Computed values

We ran r²SCAN on rhombohedral KNbO3 (R3m) and found that its mean atomic volume is 13.0 Å³ per atom. Experiment gives KNbO3 (P4mm) a volume of 12.98 Å³/atom (diffraction).

We ran GGA-PBE on BC2N (Pmm2) (-0.75% biaxial strain in the (100) plane) (remark: without LO-TO splitting) and found that its ω_max(Γ) is 1232 1/cm.

We ran PET-MAD-S 1.6 (machine-learned potential) on ScGaB2N4 (Amm2) and found that its mean atomic volume is 9.0 Å³ per atom.

When greenockite (cadmium sulphide) (-2.4% strain applied along the [11-20] axis) is calculated with GGA-PBEsol (remark: without LO-TO splitting), the ω_max(Γ) is 299 1/cm. In experiments on CdS (F-43m), the highest zone-centre phonon is 246 cm⁻¹ (film, 4.1 nm, 100 K, in situ resonant Raman).

We ran GGA-PBEsol on AlIn2N3 (Immm, #71) and found that its polycrystalline shear wave velocity is 4.020 km s⁻¹ and its Debye temperature from elastic constants is 593.4 K.

When CuCo5 (P-6m2, #187) is calculated with SevenNet-0 (machine-learned potential), the bulk modulus B is 203 GPa.

When Ag5As (R32, #155) (+1.6% (0001) biaxial strain) is calculated with PET-OMAD-S (machine-learned potential), the strain energy is 2.980 meV atom⁻¹ and the mean in-plane normal stress in the tension-positive convention is 2.055 GPa.

We ran rigid-ion Morse (force field) on magnesium metatitanate (R-3c, #167) (at 3 GPa) and found that its mean atomic volume is 10.2 Å³ per atom. In the lab, MgTiO3 (R-3) at ambient pressure shows a volume of 10.25 Å³/atom (diffraction).

When ordered Sn0.25Ge0.25Si0.5O2 (Cmm2, #35) is calculated with GGA-PBE, the heat of formation is -2.00 eV/atom.

We ran GGA-PBE on ordered Hf0.5Zr0.5O2 (I41/a, #88) (+1.5% uniaxial deformation along [001], cell otherwise fixed) and found that its calculated direct band gap is 4.449 eV.

We ran r2SCAN+D3(BJ) on antimony(III) telluride (C2/c, #15) and found that its electronic density of states near the Fermi level (within about 0.2 eV) is 0.345 states/eV per atom.

When AlGa2AsSb2 (Imm2, #44) is calculated with GGA-PBE (remark: doubtful: the gap is so narrow that the bands may be crossed or inverted), the calculated direct band gap is 0.031 eV.